[DFT (LDA)] tetragonal ordered Sn₁.₅Ge₀.₅C (I-4m2): DOS within ~0.4 eV of E_F = 0.326 states/eV per atom
[DFT-PBE] GeSb₂Se₂Te₂, neutral Te on the Se site (Te_Se) (3-fold site) in a sheet, periodic cell with 28 atoms (remark: doubtful): CBM depth below vacuum = 5.2 eV
[DFT (LDA)] tetragonal Mg₂Ni(101) slab (I4/mcm), d_slab = 9.9 Å (remark: doubtful): DOS within ~0.2 eV of E_F = 0.507 states/eV per atom
[LAK] orthorhombic Sc₂AlN₃ (Immm) (remark: doubtful: it includes the strain energy of another functional's geometry): formation energy per atom = -1.7 eV per atom
[rVV10] rhombohedral ordered Hf₀.₅Zr₀.₅ (R-3m), Sc at the Hf position (Sc_Hf), 25% Sc-doped: DOS within ~0.4 eV of E_F = 1.519 states/eV per atom
[DFT-r2SCAN] Ba3CaRu2O9 (P63/mmc), neutral Ru vacancy, 30-atom cell: average outward breathing displacement of the defect's nearest neighbours = 0.054 angstrom, maximum displacement of a host atom from its unrelaxed position = 0.393 angstrom
[DFT-r2SCAN] orthorhombic Na₄Ag₃AuTe₂Se₂ (Fmm2): m_e* = 0.09 m₀
[DFT-PBE] trigonal ScAl₃O₆(10-10) slab (P-3m1), d_slab = 8.2 Å: mean nearest-neighbour distance = 1.857 angstrom, separation of the film's two opposite outermost atomic planes = 7.820 angstrom, minimum distance between any two atoms = 1.744 angstrom
[DFT (LDA)] rhombohedral KBrF₆(11-20) slab (R-3), d_slab = 7.6 Å: CBM depth below vacuum = 5.3 eV
[PET-OMat-S (machine-learned potential)] In2GaP3 (Imm2): cell volume per atom = 24 Å³ per atom
[DFT-r2SCAN] monoclinic ordered Hf₀.₁₂₅Zr₀.₈₇₅N (C2/m), neutral Zr vacancy defect (Vac_Zr) (site 4 of 4), 32-atom supercell, referenced to the pure elements (remark: doubtful): formation enthalpy = 2.3 eV
[DFT-r2SCAN] hexagonal LaAu₂ (P6/mmm): cell volume per atom = 24 Å³ per atom
[DFT-PBE] orthorhombic Ga₂AlPAs₂(010) slab (Imm2), d_slab = 18.0 Å: E_surf = 0.6 J m-2
[DFT-PBEsol] orthorhombic WNbO₄ (Cmmm), N at the O position (N_O) (next to 1 Nb and 2 W), 6.25% N-doped (remark: doubtful: the cells may differ in a second way, such as a distortion that only some of them made, so their differences needn't come from the stated change): unit-cell parameter a = 6.924 angstrom, lattice parameter b = 6.993 angstrom, lattice parameter c = 2.828 angstrom, average distance from the dopant site to its 3 nearest neighbors = 1.957 angstrom, ΔV/V (per-atom volumes) = 0.671 %
[DFT-PBE] orthorhombic ZnCd₂S₃ (Cmc2₁): mean nearest-neighbour (NN) distance of zinc for a coordination number of 4 = 2.365 angstrom
[revPBE] cubic ordered Mo₃Ga₀.₅Al₀.₅ (Pm-3), neutral Al on the Ga site (Al_Ga), periodic cell with 32 atoms: DOS within ~0.4 eV of E_F = 0.436 states/eV per atom
[DFT-PBE] InGa2Al3Te6, neutral Ga vacancy in a sheet, 36-atom cell: thickness excluding van der Waals radii = 5.525 angstrom, average outward breathing displacement of the defect's nearest neighbours = -0.704 angstrom, maximum displacement of a host atom from its unrelaxed position = 2.416 angstrom
[MACE-MPA-0 (machine-learned potential)] monoclinic ordered Ge₀.₅Sn₀.₅O₂ (C2): formation energy per atom = -1.6 eV per atom
[DFT-PBEsol] rhombohedral CuCdHfSnO₆ (R3): DOS within ~0.4 eV of E_F = 0.265 states/eV per atom, spin polarization near the Fermi level = -83.42 %, largest on-site spin moment = 0.621 μ_B
[B3LYP] Ge2Se3S (Cm) (remark: doubtful: it includes the strain energy of another functional's geometry): mixing energy relative to GeSe₂ and GeS₂ in the Ibam structure = 0.260 meV atom⁻¹
[SevenNet-0 (machine-learned potential)] orthorhombic Li₂TeO₄ (Cmcm): cell volume per atom = 12 Å³ per atom [experimental value: Li2TeO4 (P4122): volume 10.82 Å³/atom (diffraction)]
[PET-OMat-S (machine-learned potential)] monoclinic In₄AlAs₄Sb (Cm), neutral interstitial Sb (Sbᵢ), 30-atom supercell, referenced to the pure elements: formation enthalpy = 2.8 eV
[r²SCAN+D3(BJ)-ATM] monoclinic Ga₂Al₂GeO₈ (C2/m), neutral interstitial Ge (Geᵢ), 26-atom supercell, referenced to the pure elements (remark: doubtful: it includes the strain energy of another functional's geometry): formation enthalpy = 5.1 eV
[DFT-HSE06] ZrO2 (Pnma), (010) surface, 4.0 Å film: calculated E_gap = 6.1 eV [experimental value: ZrO2 (phase not stated): band gap 5.8 eV (gate oxide)]